{"compound": "Fe5Ni2Pt", "space_group": "I4/mmm", "method": "r²SCAN", "volume [Å³ per atom]": 12.2}
{"compound": "FeB4 (iron tetraboride)", "space_group": "P6_3/mmc", "method": "r²SCAN", "states at the Fermi level [per eV per atom]": 0.27}
{"compound": "La3YP4", "space_group": "Cmmm", "method": "r2SCAN+rVV10", "permittivity at 633 nm (ε1)": 8.1, "permittivity at 633 nm (ε2)": 8.6}
{"compound": "RaCoIO6", "space_group": "P312", "method": "r²SCAN", "formation energy [eV per atom]": -1.35}
{"compound": "SrCu9Ge4", "space_group": "I4/mcm", "method": "r²SCAN", "quadrupole coupling size (Ge) [MHz]": 28.8, "highest NQR line (Ge) [MHz]": 4.54}
{"compound": "ScCu5", "space_group": "F-43m", "method": "r²SCAN", "nearest neighbours (Cu–Cu) [Å]": 2.40, "nearest neighbours (Sc–Cu) [Å]": 2.83}
{"compound": "FrLiCdO2", "space_group": "C2/m", "method": "r²SCAN", "electron density of states mass [m_e]": 0.28, "effective density of conduction states at 300 K [per cm³]": 3.8e+18, "distance to the next conduction band [eV]": 1.63, "hole mass [m_e]": 2.7, "hole density of states mass [m_e]": 4.4, "effective density of valence states at 300 K [per cm³]": 2.3e+20}
{"compound": "SrHBr (strontium hydride bromide)", "space_group": "P4/nmm", "measured": "density 4.22 g/cm³ (PbClF type, 298 K)", "method": "r²SCAN", "shear modulus [GPa]": 22.1, "Young's modulus [GPa]": 55.0, "Poisson ratio": 0.25, "density [g/cm³]": 4.28, "hydrostatic bulk modulus [GPa]": 34.9, "universal anisotropy index": 0.92}
{"compound": "SrLa3Zn4", "space_group": "P4/mmm", "method": "r²SCAN", "interband ε2 (0.5 eV)": 66, "interband ε2 (0.75 eV)": 38, "interband ε2 (1 eV)": 30, "interband ε2 (1.25 eV)": 27, "interband ε2 (1.5 eV)": 23, "interband ε2 (2 eV)": 19}
{"compound": "Y3InO", "space_group": "Ama2", "method": "r2SCAN+rVV10", "remark": "metallic, and in good metals electrons carry most of the heat", "bulk over shear modulus": 1.66, "longitudinal sound speed [km/s]": 4.52, "transverse sound speed [km/s]": 2.61, "mean sound speed [km/s]": 2.90, "Debye temperature [K]": 294, "minimum lattice thermal conductivity [W/(m K)]": 0.63}
{"compound": "LaCu2Al10", "space_group": "Fmmm", "method": "r²SCAN", "absorption of a small sphere in water (400 to 700 nm) [μm²/μm³]": 8.1, "absorption of a small sphere in water (700 to 1350 nm) [μm²/μm³]": 1.9}
{"compound": "In2Ga6Al", "space_group": "Cmmm", "method": "r²SCAN", "mean Bader basin volume (In) [Å³]": 22.9, "mean Bader basin volume (Ga) [Å³]": 21.3, "mean Bader basin volume (Al) [Å³]": 10.9}
{"compound": "BaMg2Ag2Ga2", "space_group": "R-3m", "method": "r²SCAN", "mean Bader basin volume (Ba) [Å³]": 30.6, "mean Bader basin volume (Mg) [Å³]": 7.1, "mean Bader basin volume (Ag) [Å³]": 28.8, "mean Bader basin volume (Ga) [Å³]": 30.3}
{"compound": "NiZnSn", "space_group": "F-43m", "method": "r²SCAN", "elastic constant (C11) [GPa]": 158, "elastic constant (C12) [GPa]": 84.1, "elastic constant (C44) [GPa]": 42.5}
{"compound": "BaVO3", "space_group": "P1", "method": "r2SCAN+U", "magnetic moment [μB per atom]": 0.00}
{"compound": "Sr3Cu2In4", "space_group": "C2/m", "method": "r²SCAN", "permittivity at 633 nm (ε1)": -10, "permittivity at 633 nm (ε2)": 16}
{"compound": "Mg4RhBi", "space_group": "C2/c", "method": "r²SCAN", "plasma frequency [eV]": 2.39, "rms Fermi velocity [×10⁵ m/s]": 4.32, "resistivity times mean free path [×10⁻¹⁶ Ω m²]": 40.4, "lowest plasma frequency [eV]": 1.81, "highest plasma frequency [eV]": 2.96, "resistivity times mean free path along best axis [×10⁻¹⁶ Ω m²]": 28.5}
{"compound": "Ba4Ru3O10", "space_group": "Cmce", "measured": "Debye temperature 317 K (polycrystal, calorimetric, heat capacity)", "method": "r²SCAN", "bulk over shear modulus": 2.23, "longitudinal sound speed [km/s]": 5.09, "transverse sound speed [km/s]": 2.70, "mean sound speed [km/s]": 3.01, "Debye temperature [K]": 365, "minimum lattice thermal conductivity [W/(m K)]": 0.97}
{"compound": "Au5ZnBi", "space_group": "P4/mmm", "method": "r²SCAN", "colour CIELAB (L*)": 88, "colour CIELAB (a*)": 1, "colour CIELAB (b*)": 4, "colour CIELAB (C*)": 5}
{"compound": "AuAsOS", "space_group": "P21", "method": "r²SCAN", "hole mass (along b) [m_e]": 2.7, "hole mass (at 5° from a) [m_e]": 3.0, "hole mass (at 5° from the normal to the ab plane) [m_e]": 6.4}
{"compound": "BaMn3(CO3)4", "space_group": "R32", "method": "r2SCAN+U shifted to the HSE06 gap", "onset of direct absorption at 1 per μm [eV]": 5.41, "theoretical onset above band gap [eV]": 0.12, "onset of direct absorption at 10 per μm [eV]": 6.01, "direct absorption at 589 nm [per μm]": 0.00, "efficiency of an ideal solar cell 0.5 μm thick by direct absorption [%]": 0.0}
{"compound": "Al3TiN4", "space_group": "Pm-3m", "method": "r²SCAN", "interband ε2 (0.5 eV)": 0.43, "interband ε2 (0.75 eV)": 0.12, "interband ε2 (1 eV)": 0.05, "interband ε2 (1.25 eV)": 0.03, "interband ε2 (1.5 eV)": 0.01, "interband ε2 (2 eV)": 0.00}
{"compound": "Pt2Cu5Au2", "space_group": "C2/m", "method": "r²SCAN", "reflectance (450 nm) [%]": 55, "reflectance (550 nm) [%]": 60, "reflectance (633 nm) [%]": 63, "reflectance (650 nm) [%]": 64}
{"compound": "SrZrPd6", "space_group": "P4/mmm", "method": "r²SCAN", "shear modulus [GPa]": 51.9, "Young's modulus [GPa]": 136, "Poisson ratio": 0.31, "density [g/cm³]": 9.82, "hydrostatic bulk modulus [GPa]": 122, "universal anisotropy index": 0.18}